Calculated properties

## ScGaS3 in Cmc21
HSE06 results
calculated smallest valence-to-conduction band separation at the same k-point: 2.69 eV

## Mg2In2SeS4 in P-3m1
r²SCAN+rVV10 results
calculated smallest valence-to-conduction band separation at the same k-point: 0.93 eV

## Pb3TiO6 in Cmc21
HSE06 results
calculated smallest valence-to-conduction band separation at the same k-point: 2.14 eV

## Ba2AgO(PO4) in Pbcm
HSE06 results
calculated smallest valence-to-conduction band separation at the same k-point: 3.50 eV
calculated band gap with SOC: 3.49 eV

## La3AsSe3 in R3c
HSE06 results
calculated smallest valence-to-conduction band separation at the same k-point: 1.45 eV
calculated band gap with SOC: 1.37 eV

## Hf3GeNbO6(AsO4)3 in Cm
HSE06 results
calculated smallest valence-to-conduction band separation at the same k-point: 4.91 eV
calculated band gap with SOC: 4.67 eV

## ordered NaGe0.5Si0.5S2 in Pmn21
HSE06 results
calculated smallest valence-to-conduction band separation at the same k-point: 3.16 eV
calculated band gap with SOC: 2.98 eV
density ρ: 2.36 g/cm3
decomposition energy ΔEd (compound minus competing phases): 61 meV/atom

## LiScHf4Zr15O39 in P1
HSE06 results
calculated smallest valence-to-conduction band separation at the same k-point: 2.19 eV

## K14Pb17O24 in P1
HSE06 results
calculated smallest valence-to-conduction band separation at the same k-point: 2.36 eV

## ordered Ba0.5Sr0.5Ge0.5Si1.5 in Pnma
HSE06 results
calculated smallest valence-to-conduction band separation at the same k-point: 1.21 eV
calculated band gap with SOC: 1.10 eV

## Bi3TaO7 in C2221
HSE06 results
calculated smallest valence-to-conduction band separation at the same k-point: 3.54 eV
calculated band gap with SOC: 3.03 eV
density ρ: 9.36 g/cm3
decomposition energy ΔEd (compound minus competing phases): 25 meV/atom
measured: Bi3TaO7 (phase not stated): density 9.327 g/cm³ (from XRD lattice parameters)

## KMg5InO7 in P2/m
HSE06 results
calculated smallest valence-to-conduction band separation at the same k-point: 4.73 eV

## HgMoO4 in C2/c
HSE06 results
calculated smallest valence-to-conduction band separation at the same k-point: 3.80 eV
calculated band gap with SOC: 3.48 eV

## SrB5C2N2H3 in Pc
HSE06 results
calculated smallest valence-to-conduction band separation at the same k-point: 3.23 eV
calculated band gap with SOC: 3.05 eV
density ρ: 2.65 g/cm3
decomposition energy ΔEd (compound minus competing phases): 42 meV/atom

## CuIn4SbF20 in P-1
HSE06+D3 results
calculated smallest valence-to-conduction band separation at the same k-point: 3.23 eV
calculated band gap with SOC: 3.23 eV
density ρ: 4.45 g/cm3
decomposition energy ΔEd (compound minus competing phases): 13 meV/atom

## ScAlV2O6 in R3
HSE06 results
calculated smallest valence-to-conduction band separation at the same k-point: 2.87 eV
density ρ: 4.48 g/cm3
decomposition energy ΔEd (compound minus competing phases): 52 meV/atom

## Zn3N2 in P-3m1
HSE06 results
calculated smallest valence-to-conduction band separation at the same k-point: 0.30 eV
measured: Zn3N2 (Ia-3): optical gap 1.25 eV (film, optical transmission)

## BiScS3 in Pnma
HSE06+D3 results
calculated smallest valence-to-conduction band separation at the same k-point: 2.45 eV
calculated band gap with SOC: 1.82 eV
density ρ: 5.75 g/cm3

## LiHgZnInSe2S2 in P1
r²SCAN+rVV10 results
calculated smallest valence-to-conduction band separation at the same k-point: 1.46 eV

## HfV2O7 in Pa-3
HSE06 results
calculated smallest valence-to-conduction band separation at the same k-point: 4.17 eV

## Bi4Nb4O15Cl2 in P-1
HSE06 results
calculated smallest valence-to-conduction band separation at the same k-point: 3.97 eV
calculated band gap with SOC: 3.42 eV

## RbV3O8 in P21/m
r²SCAN results
calculated smallest valence-to-conduction band separation at the same k-point: 2.47 eV

## TiTaO3N in P21/c
HSE06 results
calculated smallest valence-to-conduction band separation at the same k-point: 3.30 eV
density ρ: 7.87 g/cm3
decomposition energy ΔEd (compound minus competing phases): 44 meV/atom

## Hg2(BF4)F3 in C2/m
HSE06+D3 results
calculated smallest valence-to-conduction band separation at the same k-point: 3.99 eV
calculated band gap with SOC: 3.89 eV
density ρ: 5.35 g/cm3
decomposition energy ΔEd (compound minus competing phases): 33 meV/atom